First-principles data

According to GGA-PBEsol, a sheet of Fe2STe (+1.2% uniaxial strain in its plane, at right angles to a shortest lattice vector) (remark: doubtful) has a work function Φ of 4.3 eV.
According to DFT-LDA, In4Se3S (space group #156) (+1% uniaxial deformation along [1-100], cell otherwise fixed) (remark: doubtful: the gap is so narrow that the bands may be crossed or inverted) has a computed band gap of 0.1 eV.
According to r2SCAN meta-GGA, Sc4GaAlAs6 (space group P3m1) has an enthalpy of formation of -0.9 eV/atom.
According to r2SCAN meta-GGA, BaCd2Sb2 (space group P-3m1) (remark: doubtful: it includes the strain energy of another functional's geometry) has an enthalpy of formation of -0.7 eV/atom.
According to PET-MAD-S 1.6 (machine-learned potential), Ga3PAs2 (space group #156) (biaxial ε∥ = +1%, (0001) plane) has a volume per atom of 22 Å^3/atom.
According to r2SCAN meta-GGA, germanium carbide (space group #156) (biaxial ε∥ = -3%, (0001) plane) (remark: without LO-TO splitting) has a top zone-centre optical mode of 812 cm-1.
According to revPBE, Cu2InScO4 (space group #164) has a hole effective mass mh* harmonically averaged over directions of 2.813 m0.
At the rev-vdW-DF2 level, SnSiC2 (space group #164) shows a computed Eg (direct) of 1.025 eV.
According to PBE+D3(BJ), ScB7P8 (space group #44) has a volume per atom of 14 Å^3/atom.
According to GGA-PBE, MgZn4S4Se (space group #160) ([0001] axis strained uniaxially by +4.5%) has a hole effective mass mh* harmonically averaged over directions of 0.572 m0, a strain energy of 13.56 meV atom⁻¹ and an applied uniaxial stress (σ > 0 for tension) of 4.607 GPa.
According to GGA-PBEsol, MnCo6Pt (space group P4/mmm) (+2% uniaxial strain along [110], other dimensions held) (remark: doubtful) has a magnetic moment per atom of 0.7 μ_B/atom.
According to SCAN, potassium hexabromoselenate(IV) (space group #225) (external pressure of 2 GPa) has an effective mass of electrons of 0.25 m0.
According to revPBE, Mn3Zn2Tl (space group #123) has a DOS within ~0.2 eV of EF of 0.672 states/eV per atom, a spin polarisation of the electronic states near the Fermi level of -43.08 % and a largest on-site spin moment of 3.523 Bohr magnetons.
According to GGA-PBE, Zr2GeSiO8 (space group #82) (remark: doubtful) has an effective mass of electrons of 1.61 m0.
According to MACE-MPA-0 (machine-learned potential), aluminium sulphide (space group #167) has a minimum optical phonon frequency ω_min at the Γ point (imaginary modes negative) of 160.1 cm-1.
According to vdW-DF-cx, W (space group Im-3m) has a DOS within ~0.2 eV of EF of 0.450 states/eV per atom and a ⟨vF⟩ of 8.253 10⁵ m/s.
According to HSEsol, an ultrathin sheet of GeCrTe3 has a VBM depth below vacuum of 5.3 eV.
According to DFT-LDA, In5P2As2Sb (space group #44) (biaxial ε∥ = -3%, (001) plane) has a volume per atom of 27 Å^3/atom.
According to GGA-PBEsol, Heusler Li2NaSb (remark: without LO-TO splitting) has a top zone-centre optical mode of 303 cm-1.
As measured, RuSb2 (Pnnm) has a volume of 21.05 Å³/atom (diffraction). According to GGA-PBE, marcasite-type ruthenium diantimonide (space group #58) has a volume per atom of 22 Å^3/atom.
According to AM05, InAl2P3 (space group P3m1) (+2% uniaxial strain along [1-100], other dimensions held) has a computed band gap of 1.2 eV.
At the GGA-PBEsol level, WAs (space group #109) (remark: without LO-TO splitting) shows a top zone-centre optical mode of 280 cm-1.
According to revPBE+D3(BJ), CuSnO2 (space group P4mm) has a DOS within ~0.2 eV of EF of 0.363 states/eV per atom and a ⟨vF⟩ of 3.780 10⁵ m/s.
According to SevenNet-l3i5 (machine-learned potential), Zn4GeSiO8 (space group P3m1) has a minimum optical phonon frequency ω_min at the Γ point (imaginary modes negative) of -31.49 cm-1.